Calculated properties

ordered W0.5Mo0.5Co3 in P-6m2, -2% strain applied along the [0001] axis
functional: GGA-PBE
a-axis length: 5.128 Å
lattice constant c: 4.005 Å
density: 11.53 g/cm³
avg. NN distance rNN: 2.478 Å
distance from molybdenum to the closest atom in its first coordination shell: 2.513 Å
longest center-to-vertex distance in the Mo coordination polyhedron: 2.565 Å

AlBNAs in R3m, P = 2 GPa
functional: r²SCAN
a-axis length: 2.976 Å
lattice constant c: 39.30 Å
density: 4.190 g/cm³
avg. NN distance rNN: 1.879 Å

NbVO4 in I-4m2, P = 5 GPa
functional: GGA-PBEsol
a-axis length: 3.881 Å
lattice constant c: 9.018 Å
density: 5.082 g/cm³
avg. NN distance rNN: 1.958 Å
mean distance d_avg of the 6 nearest atoms from the Nb site: 1.973 Å

antimony selenide in Pnma, under biaxial strain of -0.75% in the (100) plane
functional: PBE+D3(BJ)
a-axis length: 11.76 Å
lattice parameter b: 3.959 Å
lattice constant c: 11.23 Å
density: 6.103 g/cm³
avg. NN distance rNN: 2.693 Å
distance from antimony to the closest atom in its first coordination shell: 2.646 Å
lab value: Sb2Se3 (Pnma): a = 11.68, b = 3.98, c = 11.58 Å (diffraction, on the paper's own axes); unstrained Sb2Se3 (orthorhombic, Pnma): density = 5.81 g/cm³ (298 K)

RbMgScN2 in P-4m2
functional: GGA-PBE
a-axis length: 3.952 Å
lattice constant c: 6.576 Å
density: 2.954 g/cm³
avg. NN distance rNN: 2.345 Å

zinc-blende gallium antimonide in F-43m
functional: GGA-PBE
a-axis length: 6.214 Å
density: 5.300 g/cm³
avg. NN distance rNN: 2.691 Å
distance from gallium to the closest atom in its first coordination shell: 2.691 Å
longest center-to-vertex distance in the Ga coordination polyhedron: 2.691 Å
lab value: a = 6.095 Å (sphalerite, 298 K), density = 5.619 g/cm³ (single crystal, 293 K)

EuRhSi in Pnma
functional: PBE+U
a-axis length: 7.430 Å
lattice parameter b: 4.479 Å
lattice constant c: 7.014 Å

Co2Ni3Si10 in I4/mmm, under biaxial strain of -4.5% in the (001) plane
functional: GGA-PBEsol
a-axis length: 3.609 Å
lattice constant c: 28.24 Å
density: 5.190 g/cm³
avg. NN distance rNN: 2.269 Å
distance from cobalt to the closest atom in its first coordination shell: 2.246 Å
longest center-to-vertex distance in the Co coordination polyhedron: 2.297 Å

In2GaPAs2 in Imm2, +0.5% biaxial strain in the (100) plane
functional: GGA-PBE
a-axis length: 4.188 Å
lattice parameter b: 4.244 Å
lattice constant c: 18.04 Å
density: 4.974 g/cm³
avg. NN distance rNN: 2.559 Å
distance from arsenic to the closest atom in its first coordination shell: 2.529 Å

B20 MnSi in P213, +0.8% uniaxial strain along [111]
functional: GGA-PBEsol
a-axis length: 4.479 Å
density: 6.139 g/cm³
avg. NN distance rNN: 2.263 Å
distance from silicon to the closest atom in its first coordination shell: 2.259 Å
longest center-to-vertex distance in the Si coordination polyhedron: 2.784 Å
strain averaged over the two transverse directions: -0.168 %
lab value: unstrained MnSi (cubic B20, P213): a = 4.558 Å (X-ray diffraction); unstrained MnSi (cubic, P213): density = 5.9 g/cm³

SnWO5 in Cm, P = 5 GPa
functional: r²SCAN
a-axis length: 12.34 Å
lattice parameter b: 7.092 Å
lattice constant c: 7.090 Å
density: 7.382 g/cm³
avg. NN distance rNN: 1.917 Å
distance from tungsten to the closest atom in its first coordination shell: 1.807 Å

Sc4AlGaN6 in P4/nmm
functional: GGA-PBEsol
a-axis length: 3.113 Å
lattice constant c: 26.13 Å
density: 4.730 g/cm³
avg. NN distance rNN: 2.123 Å
distance from scandium to the closest atom in its first coordination shell: 2.108 Å
longest center-to-vertex distance in the Sc coordination polyhedron: 2.309 Å

Ge4Se3Te in Pm, -2% biaxial strain in the (001) plane
functional: r2SCAN+rVV10
a-axis length: 4.494 Å
lattice parameter b: 3.812 Å
density: 5.652 g/cm³
avg. NN distance rNN: 2.570 Å
distance from germanium to the closest atom in its first coordination shell: 2.536 Å

novgorodovaite (CaCH2O3Cl), under biaxial strain of +2% in the (001) plane
functional: r²SCAN
a-axis length: 10.00 Å
lattice parameter b: 7.474 Å
lattice constant c: 6.986 Å
density: 2.370 g/cm³
avg. NN distance rNN: 1.425 Å
distance from carbon to the closest atom in its first coordination shell: 1.263 Å
lab value: CaCH2O3Cl (C2/m): b = 7.38 Å (single crystal, 297 K, single-crystal X-ray diffraction, on the paper's own axes)

Mg3CdHgSSe4 in Pm, under biaxial strain of +2.4% in the (001) plane
functional: GGA-PBEsol
a-axis length: 7.466 Å
lattice parameter b: 4.328 Å
lattice constant c: 16.92 Å
density: 4.504 g/cm³
avg. NN distance rNN: 2.566 Å
distance from cadmium to the closest atom in its first coordination shell: 2.608 Å

Sn2Si4C3Ge3 in P3m1
functional: rev-vdW-DF2
a-axis length: 3.375 Å
lattice constant c: 20.98 Å
density: 4.844 g/cm³
avg. NN distance rNN: 2.137 Å

ReMoO6 in Imma, P = 4.5 GPa
functional: r²SCAN
a-axis length: 7.464 Å
lattice parameter b: 7.473 Å
lattice constant c: 7.632 Å
density: 5.900 g/cm³
avg. NN distance rNN: 1.819 Å

ZrTi2MoSi8 in C222, -1.2% strain applied along the [001] axis
functional: GGA-PBE
a-axis length: 8.379 Å
lattice parameter b: 8.696 Å
lattice constant c: 4.784 Å
density: 4.836 g/cm³
avg. NN distance rNN: 2.550 Å
distance from zirconium to the closest atom in its first coordination shell: 2.655 Å

RuCoNi in P3m1, under biaxial strain of +3% in the (0001) plane
functional: GGA-PBEsol
a-axis length: 2.634 Å
lattice constant c: 6.009 Å
density: 10.06 g/cm³
avg. NN distance rNN: 2.482 Å
distance from cobalt to the closest atom in its first coordination shell: 2.468 Å
longest center-to-vertex distance in the Co coordination polyhedron: 2.634 Å

ordered Sr0.25Ca0.75Si2 in C222, -1.2% strain applied along the [010] axis
functional: r²SCAN
a-axis length: 6.139 Å
lattice parameter b: 13.40 Å
lattice constant c: 6.149 Å
density: 2.841 g/cm³
avg. NN distance rNN: 2.562 Å
distance from strontium to the closest atom in its first coordination shell: 3.133 Å

W2O3Se3 in Cmm2, P = 2 GPa
functional: PBE+D3(BJ)
a-axis length: 7.081 Å
lattice parameter b: 9.598 Å
lattice constant c: 5.351 Å
density: 5.959 g/cm³
avg. NN distance rNN: 2.033 Å
longest center-to-vertex distance in the O coordination polyhedron: 1.879 Å

BST50 in I4mm
functional: r²SCAN
a-axis length: 5.588 Å
lattice constant c: 7.981 Å
density: 5.553 g/cm³
avg. NN distance rNN: 2.094 Å
distance from oxygen to the closest atom in its first coordination shell: 1.877 Å
longest center-to-vertex distance in the O coordination polyhedron: 2.113 Å

ZrTa4C5 in R-3m, at 10 GPa
functional: GGA-PBE
a-axis length: 3.162 Å
lattice constant c: 38.78 Å
density: 12.98 g/cm³
avg. NN distance rNN: 2.226 Å
distance from tantalum to the closest atom in its first coordination shell: 2.216 Å
longest center-to-vertex distance in the Ta coordination polyhedron: 2.230 Å

Pb3SnTe4 in P4/mmm, under biaxial strain of +2.4% in the (001) plane
functional: GGA-PBE
a-axis length: 4.725 Å
lattice constant c: 13.07 Å
density: 7.120 g/cm³
avg. NN distance rNN: 3.253 Å
distance from tin to the closest atom in its first coordination shell: 3.226 Å
longest center-to-vertex distance in the Sn coordination polyhedron: 3.341 Å